Calculated properties

## CsTlHfF6 (space group P3m1)
PET-MAD-S 1.6 (machine-learned potential) results
lowest zone-centre optic mode frequency (negative when imaginary): 35.91 cm-1

## MgZnO2 (space group P3m1), biaxial ε_∥ = -1%, (10-10) plane
HSE06@PBE results
calculated bandgap: 3.47 eV
lab value: MgZnO2 (alloy, P63mc): band gap = 4.5 eV (film)

## NaGeI3 (space group P2_1/m)
SCAN results
calculated bandgap: 2.51 eV

## Ru2GeSi (space group P4/mmm), biaxial ε_∥ = +1%, (110) plane
PBEsol results
remark: doubtful
mean Fermi speed: 7.612 10⁵ m/s

## MgAlSe2I (space group P2/m)
GW (G0W0@PBEsol) results
calculated minimum direct energy gap: 2.431 eV

## InAlN2 (space group R-3m)
PET-OMAD-S (machine-learned potential) results
bulk modulus B: 200 GPa

## Rb3As5O9 (space group P31m), in the unit cell of Cs3As5O9
HSE06 results
calculated minimum direct energy gap: 4.267 eV

## hcp Pt (space group P63/mmc)
PBE results
mean Fermi speed: 3.635 10⁵ m/s
E − E_fcc: 55.32 meV/atom

## Sr2Cu3InO7 (space group Pmmm), P = 8 GPa
PBEsol results
density of states N(E) averaged over approximately E_F ± 0.4 eV: 0.262 states/eV per atom

## InSbSeTe2 (space group Imm2), +2.4% biaxial strain in the (001) plane, other dimensions held
LAK results
density of states N(E) averaged over approximately E_F ± 0.2 eV: 0.386 states/eV per atom

## SrTiNi2Bi2 (space group R3m), +1.6% biaxial strain in the (0001) plane, other dimensions held
PBEsol results
nearest-neighbor distance averaged over all atoms: 2.580 angstrom
shortest Ti nearest-neighbour distance: 2.270 angstrom
maximum distance from Ti to its first-shell neighbors: 2.270 angstrom

## tetragonal PtS, biaxial ε_∥ = -1%, (001) plane
SevenNet-0 (machine-learned potential) results
lowest zone-centre optic mode frequency (negative when imaginary): 68.82 cm-1

## LaAl2GaO6 (space group R3), in the unit cell of InAl2GaO6
MACE-MPA-0 (machine-learned potential) results
lowest zone-centre optic mode frequency (negative when imaginary): 128.7 cm-1

## TiWSi4 (space group Amm2)
PBE results
unit-cell edge length a: 3.894 angstrom
lattice parameter b: 3.381 angstrom
c: 12.91 angstrom
density ρ: 6.721 g/cc
nearest-neighbor distance averaged over all atoms: 2.569 angstrom
shortest Ti nearest-neighbour distance: 2.634 angstrom

## Ba2CaWO6 (space group I4/m), biaxial ε_∥ = -4.5%, (110) plane
PET-OMAD-S (machine-learned potential) results
strain-induced change in total energy: 55.10 meV/atom
mean in-plane stress (negative in compression): -14.71 GPa

## Pt2GeSi (space group P2_1/m)
LDA results
density of states N(E) averaged over approximately E_F ± 0.2 eV: 0.251 states/eV per atom

## VNi2AlO6 (space group R3)
PBE+U results
highest spin magnetic moment among all atomic sites: 1.789 Bohr magnetons

## Si7C (space group P-43m), -4.5% biaxial strain in the (001) plane
LDA results
V/N: 16.0 Å³/atom

## LaScIn6 (space group P4/mmm), biaxial ε_∥ = +3.6%, (001) plane
PBEsol results
remark: doubtful
strain-induced change in total energy: 20.62 meV/atom

## Sr2SiCO6 (space group R32), +2% biaxial strain in the (0001) plane
AM05 results
calculated minimum direct energy gap: 3.342 eV

## GeBiSbTe4, sheet, +2% biaxial strain in its plane
PBE0@PBE results
calculated minimum direct energy gap: 1.468 eV

## Ti3GeO8 (space group P3m1), biaxial ε_∥ = +2%, (11-20) plane
PBE0 results
calculated minimum direct energy gap: 5.677 eV

## TiRu3O8 (space group C2/m)
GFN1-xTB (tight binding) results
lowest zone-centre optic mode frequency (negative when imaginary): -128.8 cm-1

## Li2I3 (space group R-3c)
PBE results
density of states N(E) averaged over approximately E_F ± 0.2 eV: 0.971 states/eV per atom